Simulation summary

Task: estimate the PET-OMat-S (machine-learned potential) result for BaPb3 [R-3m, #166] (under biaxial strain of +0.8% in the (0001) plane).
Answer: E_strained − E_unstrained 0.725 meV atom⁻¹ and mean in-plane stress σ∥ (positive = tensile) 0.403 GPa

Task: estimate the OFR2 result for Sc2PtAl4Sn2 [I4/mmm, #139] (remark: doubtful: it includes the strain energy of another functional's geometry).
Answer: heat of formation -0.63 eV atom⁻¹

Task: estimate the r2SCAN result for Bi3Sb2Se2 [C2/m, #12].
Answer: volume per atom 32.4 A^3/atom

Task: estimate the PBEsol result for Ca2Cu2AsSb [Ama2, #40].
Answer: calculated bandgap energy 0.00 eV

Q: What does optB88-vdW give for W3Ti2Si2C7 [R3m] (at 3 GPa) (remark: doubtful: the average over energy may be far from the value at the Fermi level itself, and can even change the other way)?
A: The density of states within about 0.4 eV of the Fermi energy is 0.406 states/eV per atom.

Task: estimate the rVV10 result for C24H16F4I2N2 [P-1, #2] (uniaxial strain ∥ [010]: +2.4%).
Answer: harmonic average of the effective mass of holes over crystal directions 3.080 m_0, E_strained − E_unstrained 0.230 meV atom⁻¹ and uniaxial stress (tension positive) 0.148 GPa

Task: estimate the SevenNet-0 (machine-learned potential) result for CaCuF6 [C2/m, #12].
Answer: heat of formation -2.11 eV atom⁻¹

Task: estimate the PBEsol result for Mn2CuGaN [P4/mmm] (remark: not the ground state).
Answer: volume per atom 11.0 A^3/atom

Q: What does DSH give for Cs3Nb2S11 [C2/c]?
A: The calculated lowest direct bandgap is 3.270 eV.

Q: What does HSE06+D3 give for POI3 [Pmn21, #31] (remark: doubtful: the cell may not be fully relaxed)?
A: The calculated bandgap energy is 3.19 eV.

Task: estimate the PET-OMAD-S (machine-learned potential) result for Pd3Al2Sn3 [R-3m, #166].
Answer: volume per atom 18.2 A^3/atom

Task: estimate the PBEsol result for Cu2ZnSnS4 [I-42m, #121].
Answer: crystallographic density Dx 4.693 g cm⁻³, nearest-neighbor distance averaged over all atoms 2.301 Å, lattice parameter along the a axis 5.375 Å, lattice parameter c 10.77 Å and average of the 4 shortest interatomic distances from the Zn site 2.335 Å
Measurements on it find a density of 4.54 g/cm³ (kesterite, powder, measured density, not X-ray, direct density measurement) and a = 5.433, c = 10.837 Å (powder X-ray diffraction).

Q: What does mBEEF give for TiCrSb [Pnma, #62] (remark: doubtful: it includes the strain energy of another functional's geometry)?
A: The heat of formation is -0.24 eV atom⁻¹.

Task: estimate the GFN1-xTB (tight binding) result for SnGe11 [C222, #21] (under biaxial strain of -1% in the (010) plane).
Answer: density of states within about 0.4 eV of the Fermi energy 0.066 states/eV per atom, E_strained − E_unstrained 1.695 meV atom⁻¹ and mean in-plane stress σ∥ (positive = tensile) -1.085 GPa

Task: estimate the CHGNet 0.3.0 (machine-learned potential) result for Nb3Ni4 [I4/mmm, #139] (under biaxial strain of -1.5% in the (110) plane).
Answer: volume per atom 13.9 A^3/atom

Q: What does r2SCAN give for tetragonal Pt2Si (under biaxial strain of +2.4% in the (100) plane)?
A: The volume per atom is 15.7 A^3/atom.
Experimentally, unstrained Pt2Si (I4/mmm) has a volume of 15.49 Å³/atom (diffraction).

Task: estimate the r2SCAN result for BaSrLa2N2O2 [R3m, #160] (ordered R3m structure with 10% unlike-atom pairs).
Answer: volume per atom 19.5 A^3/atom

Q: What does optB88-vdW give for Ti2NbSiGe5 [C2, #5]?
A: The density of states within about 0.2 eV of the Fermi energy is 0.346 states/eV per atom.

Q: What does r2SCAN give for Ag3Al5 [Cm, #8] (under biaxial strain of -2% in the (001) plane)?
A: The maximum distance from Ag to its first-shell neighbors is 2.956 Å and the strain perpendicular to the (001) plane is 1.858 %.

Q: What does r2SCAN give for Sc4Rh8Zn2CdGa [I4/mmm, #139]?
A: The density of states within about 0.4 eV of the Fermi energy is 0.386 states/eV per atom.

Q: What does RPA@r2SCAN give for CuRhAl4 [Cmmm, #65]?
A: The heat of formation is -0.44 eV atom⁻¹.

Task: estimate the LDA result for PuSe [Pm-3m].
Answer: volume per atom 20.7 A^3/atom
In experiments on PuSe (Fm-3m), the volume is 24.05 Å³/atom (diffraction).

Task: estimate the evGW0@r2SCAN result for InSc2Al4N7 [R3m, #160] (under biaxial strain of +1% in the (0001) plane).
Answer: calculated bandgap energy 2.83 eV

Q: What does PBEsol give for SrLaAsSe [P21/m, #11]?
A: The calculated bandgap energy is 0.60 eV.